{"compound": "Ni3Au", "space_group": "Pm-3m", "method": "EAM (force field)", "longitudinal wave velocity of the polycrystalline aggregate [km/s]": 4.116, "vt (polycrystal) [km/s]": 1.992, "Debye temperature from elastic wave velocities [K]": 288.2}
{"compound": "pyrite-type PbO2", "space_group": "Pa-3", "method": "PET-OMat-S (machine-learned potential)", "longitudinal wave velocity of the polycrystalline aggregate [km/s]": 4.556, "vt (polycrystal) [km/s]": 2.386, "Debye temperature from elastic wave velocities [K]": 333.5}
{"compound": "Rh₇Zn intermetallic", "space_group": "Fm-3m", "method": "DFT-HSE06", "longitudinal wave velocity of the polycrystalline aggregate [km/s]": 6.122, "vt (polycrystal) [km/s]": 3.407, "Debye temperature from elastic wave velocities [K]": 474.6}
{"compound": "lithium indium germanide LiInGe", "space_group": "F-43m", "system": "with the lattice vectors of LiInSn", "method": "MACE-MPA-0 (machine-learned potential)", "longitudinal wave velocity of the polycrystalline aggregate [km/s]": 2.734, "vt (polycrystal) [km/s]": 1.684, "Debye temperature from elastic wave velocities [K]": 187.0}
{"compound": "Cs2NaTbCl6", "space_group": "Fm-3m", "method": "PET-OMat-S (machine-learned potential)", "longitudinal wave velocity of the polycrystalline aggregate [km/s]": 3.111, "vt (polycrystal) [km/s]": 1.778, "Debye temperature from elastic wave velocities [K]": 184.1}
{"compound": "Au3PS4", "space_group": "P-43m", "method": "PET-OMAD-S (machine-learned potential)", "longitudinal wave velocity of the polycrystalline aggregate [km/s]": 3.578, "vt (polycrystal) [km/s]": 1.267, "Debye temperature from elastic wave velocities [K]": 156.8}
{"compound": "Mn₂Ir₄GaAl intermetallic", "space_group": "P4/mmm", "method": "DFT (LDA)", "longitudinal wave velocity of the polycrystalline aggregate [km/s]": 5.184, "vt (polycrystal) [km/s]": 2.620, "Debye temperature from elastic wave velocities [K]": 370.1}
{"compound": "C15 ZrMo₂", "space_group": "Fd-3m", "lab value": "longitudinal speed of sound = 5.733 km/s (polycrystal, 99.3% dense, ultrasonic), transverse speed of sound = 2762 m/s, or 2.762 km/s (C15 Laves, polycrystal, 0.7% porosity, sample contains 5% Mo, pulse-echo ultrasound)", "method": "MACE-MPA-0 (machine-learned potential)", "longitudinal wave velocity of the polycrystalline aggregate [km/s]": 5.403, "vt (polycrystal) [km/s]": 2.694, "Debye temperature from elastic wave velocities [K]": 341.3}
{"compound": "DyPtPb intermetallic", "space_group": "F-43m", "method": "MACE-MPA-0 (machine-learned potential)", "remark": "not the ground state", "longitudinal wave velocity of the polycrystalline aggregate [km/s]": 2.901, "vt (polycrystal) [km/s]": 1.465, "Debye temperature from elastic wave velocities [K]": 165.5}
{"compound": "zinc niobium fluoride ZnNbF₆", "space_group": "Fm-3m", "method": "PET-MAD-S 1.6 (machine-learned potential)", "longitudinal wave velocity of the polycrystalline aggregate [km/s]": 5.962, "vt (polycrystal) [km/s]": 2.838, "Debye temperature from elastic wave velocities [K]": 378.1}
{"compound": "RbNa2Bi", "space_group": "Fm-3m", "method": "DFT-PBEsol", "longitudinal wave velocity of the polycrystalline aggregate [km/s]": 2.677, "vt (polycrystal) [km/s]": 1.572, "Debye temperature from elastic wave velocities [K]": 164.1}
{"compound": "iron vanadium sulfide FeV₂S₄", "space_group": "C2/m", "method": "DFT-PBEsol", "longitudinal wave velocity of the polycrystalline aggregate [km/s]": 6.985, "vt (polycrystal) [km/s]": 4.223, "Debye temperature from elastic wave velocities [K]": 581.8}
{"compound": "LiLaNiSi", "space_group": "F-43m", "method": "MACE-MPA-0 (machine-learned potential)", "remark": "doubtful: the cell is unstable against strain in DFT", "longitudinal wave velocity of the polycrystalline aggregate [km/s]": 4.581, "vt (polycrystal) [km/s]": 1.985, "Debye temperature from elastic wave velocities [K]": 258.6}
{"compound": "cesium vanadium chloride CsVCl₆", "space_group": "F-43m", "method": "PET-OMat-S (machine-learned potential)", "longitudinal wave velocity of the polycrystalline aggregate [km/s]": 1.660, "vt (polycrystal) [km/s]": 0.745, "Debye temperature from elastic wave velocities [K]": 75.89}
{"compound": "TiPtPb", "space_group": "F-43m", "method": "PET-OMat-S+D3(BJ) (machine-learned potential)", "longitudinal wave velocity of the polycrystalline aggregate [km/s]": 3.962, "vt (polycrystal) [km/s]": 1.791, "Debye temperature from elastic wave velocities [K]": 219.7}
{"compound": "PuPd intermetallic", "space_group": "Pnma", "method": "DFT-PBEsol", "longitudinal wave velocity of the polycrystalline aggregate [km/s]": 2.878, "vt (polycrystal) [km/s]": 1.140, "Debye temperature from elastic wave velocities [K]": 137.9}
{"compound": "MnAl₂ intermetallic", "space_group": "P4/mmm", "method": "DFT-PBEsol", "longitudinal wave velocity of the polycrystalline aggregate [km/s]": 7.421, "vt (polycrystal) [km/s]": 4.485, "Debye temperature from elastic wave velocities [K]": 590.9}
{"compound": "B2 uranium arsenide", "method": "SevenNet-l3i5 (machine-learned potential)", "longitudinal wave velocity of the polycrystalline aggregate [km/s]": 3.387, "vt (polycrystal) [km/s]": 1.516, "Debye temperature from elastic wave velocities [K]": 182.6}
{"compound": "Al5P3As2", "space_group": "C2", "method": "DFT-PBEsol", "longitudinal wave velocity of the polycrystalline aggregate [km/s]": 6.874, "vt (polycrystal) [km/s]": 3.839, "Debye temperature from elastic wave velocities [K]": 458.3}
{"compound": "AgMnF3", "space_group": "Pm-3m", "method": "PET-OMat-S (machine-learned potential)", "longitudinal wave velocity of the polycrystalline aggregate [km/s]": 4.404, "vt (polycrystal) [km/s]": 1.921, "Debye temperature from elastic wave velocities [K]": 263.0}
{"compound": "NbMnNi₂ intermetallic", "space_group": "I4/mmm", "method": "DFT-PBEsol", "longitudinal wave velocity of the polycrystalline aggregate [km/s]": 6.091, "vt (polycrystal) [km/s]": 3.226, "Debye temperature from elastic wave velocities [K]": 466.4}
{"compound": "Mn₄RhPt intermetallic", "space_group": "F-43m", "method": "PET-OMat-S (machine-learned potential)", "remark": "not the ground state", "longitudinal wave velocity of the polycrystalline aggregate [km/s]": 5.060, "vt (polycrystal) [km/s]": 2.712, "Debye temperature from elastic wave velocities [K]": 389.9}
{"compound": "cesium ytterbium bromide CsYbBr₃", "space_group": "Pm-3m", "method": "WC", "longitudinal wave velocity of the polycrystalline aggregate [km/s]": 2.929, "vt (polycrystal) [km/s]": 1.568, "Debye temperature from elastic wave velocities [K]": 157.4}
{"compound": "Ni", "space_group": "Fm-3m", "lab value": "longitudinal speed of sound = 6.04 km/s (polycrystal, 295 K), transverse speed of sound = 3 km/s (polycrystal, 295 K), Debye temperature = 375 K (fcc, mean value)", "method": "MEAM (force field)", "longitudinal wave velocity of the polycrystalline aggregate [km/s]": 5.913, "vt (polycrystal) [km/s]": 3.229, "Debye temperature from elastic wave velocities [K]": 483.4}
{"compound": "Mg3MnO4", "space_group": "Pmmm", "method": "DFT-r2SCAN", "longitudinal wave velocity of the polycrystalline aggregate [km/s]": 8.725, "vt (polycrystal) [km/s]": 5.179, "Debye temperature from elastic wave velocities [K]": 800.5}
{"compound": "VAl₁₂ intermetallic", "space_group": "Im-3", "method": "PET-OMat-S (machine-learned potential)", "longitudinal wave velocity of the polycrystalline aggregate [km/s]": 6.898, "vt (polycrystal) [km/s]": 3.856, "Debye temperature from elastic wave velocities [K]": 499.7}